DFT results

ZnUO4 [Cmmm]
functional: r²SCANh
volume per atom: 12.4 Å3/atom

cubic YIrCuIn [F$\bar{4}$3m]
functional: DFT (r2SCAN)
volume per atom: 18.3 Å3/atom

triclinic Cu$_{21}$Mn$_3$Si$_3$O$_{12}$(PO$_4$)$_5$ [P1]
functional: DFT (r2SCAN)
volume per atom: 11.5 Å3/atom

FrRb11(OCN)12 [C2]
functional: r²SCANh
volume per atom: 18.5 Å3/atom

Mg3V3O8 [R-3m]
functional: DFT (r2SCAN)
volume per atom: 10.5 Å3/atom

monoclinic Y$_4$Sb$_3$O [C2/m]
functional: DFT (r2SCAN)
volume per atom: 26.1 Å3/atom

trigonal PbSnNb$_2$S$_4$ [P3m1]
functional: DFT (r2SCAN)
volume per atom: 21.8 Å3/atom

tetragonal Sr$_3$Pd$_2$B$_2$ON$_2$ [I4/mmm]
functional: r²SCAN+rVV10
volume per atom: 15.2 Å3/atom

Ta2Te3 [C2/m]
functional: optB86b-vdW
volume per atom: 26.2 Å3/atom
measured: volume = 25.83 Å³/atom (diffraction)

hexagonal Hf$_5$Zr$_4$N$_{10}$ [P6$_3$/mmc]
functional: DFT (r2SCAN)
volume per atom: 12.0 Å3/atom

monoclinic Ga$_{14}$RuSiN$_{16}$ [Cm]
functional: DFT (r2SCAN)
volume per atom: 11.4 Å3/atom

ZrW4Al [P4/nmm]
functional: DFT (r2SCAN)
volume per atom: 17.0 Å3/atom

monoclinic Ag$_5$Nb$_4$O$_{12}$ [C2/m]
functional: DFT (r2SCAN)
volume per atom: 14.8 Å3/atom

orthorhombic LaTi$_3$TaN$_5$ [Pmmn]
functional: DFT (PBEsol)
volume per atom: 11.1 Å3/atom

BaLaGaHfO6 [R3]
functional: DFT (r2SCAN)
volume per atom: 13.1 Å3/atom

orthorhombic Cd$_3$Zn$_2$TeSe$_4$ [Imm2]
functional: r²SCAN+rVV10
volume per atom: 26.8 Å3/atom